First-principles data

Formula & Symmetry & System & Method & Remark & Result & experimental value \\
\hline
Pb3P2Se6 & P-3 & +2% uniaxial strain along [1-100], other dimensions held & GGA-PBEsol & - & hole eff. mass (directional harmonic avg.) 0.274 m_0; strain energy 1.628 meV/atom; uniaxial normal stress (compression negative) 0.980 GPa & - \\
Cu1 F6 In1 Rb1 & P312 & - & MS-B86bl & - & largest single-site spin moment (m_max) 0.779 Bohr magnetons & - \\
CsUF6 (cesium hexafluorouranate(V)) & R-3 & - & r²SCAN & - & largest single-site spin moment (m_max) 1.102 Bohr magnetons & - \\
MgTiCdGa & Pmmm & -1% biaxial strain in the (010) plane & LDA+SOC & - & average DOS within approximately ±0.2 eV of the Fermi level 0.488 states/eV per atom; average electron speed at the Fermi level 4.159 10⁵ m/s & - \\
C2 Pd2 Pt1 & C2 & -1.5% biaxial strain in the (010) plane & r²SCAN & - & mean atomic volume 12.4 Å^3/atom & - \\
C3 Cr1 Hf1 Ta2 & R3m & - & r²SCAN & doubtful: a missing or small moment may come from starting with too little spin, or none & formation enthalpy -0.48 eV per atom & - \\
Ca1 O4 Ru1 & I41/amd & -3% biaxial strain in the (001) plane & GGA-PBEsol & - & calculated band gap 0.47 eV & - \\
Co1 Cu4 In3 Ni4 & P3m1 & at 3 GPa & GGA-PBEsol & - & magnetic moment 0.17 μB/atom & - \\
Au1 Fe2 Pd3 & P4/mmm & spins alternating (110) planes & OFR2 & doubtful: it includes the strain energy of another functional's geometry & total energy with respect to the ferromagnetically initialised solution 147.8 meV per Fe atom & - \\
Cu2 Ge3 Si1 Sr2 & Amm2 & - & GGA-PBEsol & - & formation enthalpy -0.45 eV per atom & - \\
Zn4Cu3 & I4/mmm & - & HSE12s & doubtful: it relaxed to a cell whose proportions differ from the given one's by over 8% & calculated band gap 0.00 eV & - \\
Ge4 Ir1 Pt3 & C2/m & - & r²SCAN & - & average DOS within approximately ±0.2 eV of the Fermi level 0.311 states/eV per atom & - \\
FeZr2Ga2 & P4/mbm & - & r²SCAN & - & average DOS within approximately ±0.2 eV of the Fermi level 0.623 states/eV per atom; spin polarisation in the vicinity of the Fermi level -14.03 %; largest single-site spin moment (m_max) 2.733 Bohr magnetons & - \\
BaLa5S8 & I-4 & - & HSE06 & without LO-TO splitting & ω_max(Γ) 273 cm-1 & - \\
Ga1 Ni2 Pd8 & C2/m & spins ferromagnetic & GGA-PBEsol & - & mean atomic volume 13.8 Å^3/atom & - \\
Ag2CoSiTe4 & I-42m & +0.8% biaxial strain in the (001) plane & vdW-DF-cx & - & calculated band gap 0.00 eV & - \\
Pd3 Rh5 W1 & Imm2 & - & SevenNet-l3i5 (machine-learned potential) & - & VRH shear modulus G 71.03 GPa; Young's modulus E in the Hill approximation 193.9 GPa; Poisson's ratio (Hill) 0.365; polycrystalline P-wave velocity 5.136 km/s; polycrystalline shear wave velocity 2.368 km/s; elastic Debye temperature θD 323.3 K & - \\
Au4 Zr1 & I4/m & +2% biaxial strain in the (001) plane & r²SCAN & - & a-axis length 6.761 Å; c 3.976 Å; mass per unit volume 16.07 g/cm3; mean nearest-neighbor separation 2.862 Å; minimum first-shell distance around Au 2.850 Å; longest Au bond length in the first coordination shell 3.104 Å & - \\
Ta2Pt & I4/mmm & - & PET-OMat-S (machine-learned potential) & - & formation enthalpy -0.44 eV per atom & - \\
rock salt yttrium monosulfide & Fm-3m & - & vdW-DF3-opt1 & - & c44 22.98 GPa; Poisson's ratio (Hill) 0.304; polycrystalline P-wave velocity 5.823 km/s; polycrystalline shear wave velocity 3.092 km/s; elastic Debye temperature θD 375.3 K & C44 30 GPa, Poisson's ratio 0.284 (single crystal, isotropic average of ultrasonic single-crystal elastic constants), longitudinal speed of sound 5794 m/s, or 5.794 km/s (NaCl type, polycrystal), transverse speed of sound 3181 m/s (NaCl type, polycrystal), Debye temperature 370 K (from elastic constants, calculated from measured sound velocities, sound velocity) \\
Co7 Hf1 & P-6m2 & - & GGA-PBEsol & - & average DOS within approximately ±0.2 eV of the Fermi level 1.115 states/eV per atom; spin polarisation in the vicinity of the Fermi level -57.96 %; VRH shear modulus G 72.23 GPa; Young's modulus E in the Hill approximation 194.6 GPa; c11 292.1 GPa; c12 192.7 GPa & - \\
TaTi2 & Fd-3m & - & MACE-MPA-0 (machine-learned potential) & - & VRH shear modulus G 5.71 GPa; Young's modulus E in the Hill approximation 16.85 GPa; c11 131.8 GPa; c12 97.99 GPa; c44 2.18 GPa; Poisson's ratio (Hill) 0.474 & - \\
tetragonal barium titanium oxide & - & - & rev-vdW-DF2 & - & hole eff. mass (directional harmonic avg.) 1.166 m_0 & - \\
Al1 Ir1 Y1 & P-62m & - & optPBE-vdW & doubtful: it includes the strain energy of another functional's geometry & formation enthalpy -0.97 eV per atom & - \\